Simulation summary

compound & space group & system & method & remark & result & experiment \\
\hline
PtAgCu2 & Cmmm & - & OFR2 & - & density of states within about 0.2 eV of the Fermi level 0.306 states/eV per atom; mean Fermi velocity 7.393 10⁵ m/s & - \\
wurtzite GaN & P63mc & +3% biaxial strain in the (10-10) plane & Tersoff (force field) & - & energy relative to the unstrained cell 22.77 meV/atom; mean in-plane stress, positive in tension 10.40 GPa & - \\
Li$_2$CuAs & P6$_3$/mmc & - & HSEsol & - & calculated band gap 0.00 eV & - \\
Mg$_5$PdGa & P4/mmm & - & HSE06 & - & density of states within about 0.2 eV of the Fermi level 0.274 states/eV per atom & - \\
Al$_3$B$_2$As$_4$Sb & R3m & - & N12 & - & calculated band gap 0.00 eV & - \\
Ti$_2$TaCu$_3$ & P2/m & - & GGA-PBEsol & - & density of states within about 0.2 eV of the Fermi level 1.040 states/eV per atom; shear modulus (Hill average) 43.18 GPa; Young's modulus (Hill average) 118.5 GPa; Drude plasma energy (mean over directions) 5.670 eV; resistivity times mean free path, ρλ (mean over directions) 6.598 10⁻¹⁶ Ω m²; Poisson's ratio (Hill average) 0.372 & - \\
Sc2Se3 & C2/c & on the lattice of Sc2S3 & HSE06 & - & calculated band gap 0.77 eV & unstrained Sc2Se3 (Fddd): band gap 2.13 eV \\
Nb$_3$Cu$_2$ & I4/mmm & - & r²SCAN & - & density of states within about 0.4 eV of the Fermi level 0.568 states/eV per atom & - \\
TiIrRhPt & Pmmm & under uniaxial strain of -3% in the [100] direction & r²SCAN & - & density of states within about 0.2 eV of the Fermi level 0.432 states/eV per atom; mean Fermi velocity 5.816 10⁵ m/s; energy relative to the unstrained cell 12.64 meV/atom; uniaxial stress, positive in tension -9.397 GPa & - \\
ScHfRuFe & F$\bar{4}$3m & - & HSE06 & - & lowest optical phonon at the zone centre (negative if imaginary) 176.2 cm⁻¹ & - \\
BeMgCd$_2$Te$_4$ & P$\bar{4}$2m & biaxially strained by -1.6% in the (001) plane & GGA-PBEsol & - & static permittivity 10.1 & - \\
Hf$_2$ZrTi$_3$Nb$_3$Pd$_3$ & Cmm2 & - & PET-OMat-S (machine-learned potential) & - & transverse speed of sound in a polycrystal 2.111 km/s; elastic Debye temperature 270.6 K & - \\
Sr$_3$Cu$_2$AgAs$_3$ & R32 & - & r2SCAN+D3(BJ) & - & density of states within about 0.4 eV of the Fermi level 0.179 states/eV per atom; energy of mixing from SrCuAs and SrAgAs in the P-6m2 structure 0.495 meV/atom & - \\
Ga$_2$BN$_2$P & Imm2 & under uniaxial strain of +1% in the [001] direction & r²SCAN & - & energy relative to the unstrained cell 0.903 meV/atom; uniaxial stress, positive in tension 2.554 GPa & - \\
LiO & P-6m2 & - & GGA-PBEsol & - & mean electronic relative permittivity 2.909; long-wavelength refractive index (mean over directions) 1.706; birefringence (extraordinary less ordinary index) 0.272 & - \\
Sc$_2$Te & I4/mmm & biaxially strained by -1.5% in the (001) plane & GGA-PBEsol & - & volume 21.5 Å³/atom & - \\
La$_4$Au$_3$Zn & P4/mmm & 8 GPa & r²SCAN & without LO-TO splitting & top optical phonon 138 cm-1 & - \\
Sc$_2$NiAs & Amm2 & biaxially strained by -2% in the (001) plane & GGA-PBEsol & - & calculated band gap 0.00 eV & - \\
NiRe$_2$O$_8$ & P$\bar{3}$m1 & biaxially strained by +1% in the (0001) plane & LDA+U & - & volume 14.7 Å³/atom & - \\
alpha-cristobalite GeO2 & P41212 & - & HSE06 & doubtful: two programs disagree under PBEsol & mean distance to the nearest neighbour 1.739 Å & - \\
alpha-Ta & - & biaxially strained by -0.5% in the (111) plane & PET-OMAD-S (machine-learned potential) & - & volume 17.6 Å³/atom & unstrained Ta (Im-3m): volume 18.06 Å³/atom (diffraction) \\
Ag$_2$GeSiS$_4$ & Fmm2 & - & SOGGA & doubtful & mean electronic relative permittivity 8.480; long-wavelength refractive index (mean over directions) 2.912 & - \\
ScMo$_2$B$_6$ & P6/mmm & - & GGA-PBEsol & - & lowest optical phonon at the zone centre (negative if imaginary) 189.1 cm⁻¹ & - \\
Ga$_2$AlP$_2$Sb & P3m1 & 3 GPa & r²SCAN & - & lowest optical phonon at the zone centre (negative if imaginary) 50.91 cm⁻¹; mean lattice thermal conductivity at 300 K 24.86 W/(m K); lattice thermal conductivity across the c axis at 300 K 29.18 W/(m K); lattice thermal conductivity along the c axis at 300 K 16.25 W/(m K); mean lattice thermal conductivity at 300 K with a single isotope of each element 25.42 W/(m K) & - \\